First-principles data

Formula; Space group; Case; Method; Remark; Result; lab value
OsIn₃; P4₂/mnm, No. 136; -; rSCAN; -; calculated direct band gap 0.862 eV; -
LaAlCl₆; C2, No. 5; -; PBEsol0; -; calculated direct band gap 6.517 eV; -
Mg2Cd3ZnO6; P2/m; -0.5% uniaxial strain along [010]; vdW-DF-cx; -; calculated direct band gap 0.791 eV; -
C8H8O2S2; P-1; -; mTASK; -; calculated direct band gap 1.870 eV; -
CaIn₂I₄; C2/m, No. 12; -; DFT-LDA; -; calculated direct band gap 2.344 eV; -
ordered Sn₀.₁₂₅Si₀.₈₇₅; P4̄m2, No. 115; in the GeSi₇ lattice; DFT (PBEsol); doubtful: the gap is so narrow that the bands may be crossed or inverted; calculated direct band gap 0.136 eV; -
H₂Ca₂O₃; P3̄m1, No. 164; under uniaxial strain of +1.6% in the [112̄0] direction; hybrid DFT (HSE06); -; "calculated direct band gap 5.567 eV; median optical transition energy E_med 11.66 eV"; -
C5RuSe5; C2/c; at 8 GPa; M08-SO; -; calculated direct band gap 3.285 eV; -
KAg₂AsCl₆; R3̄, No. 148; -; hybrid DFT (HSE06); -; calculated direct band gap 4.290 eV; -
CsLaS₂; P6₃/mmc, No. 194; -; HSE12s; -; calculated direct band gap 3.558 eV; -
SrCu₂O₂; I4₁/amd, No. 141; -; DFT (PBEsol); -; calculated direct band gap 1.703 eV; band gap 3.34 eV (polycrystal, spectroscopic ellipsometry)
Ac₂SiI₂; P3̄m1, No. 164; -; SCAN0; -; calculated direct band gap 1.617 eV; -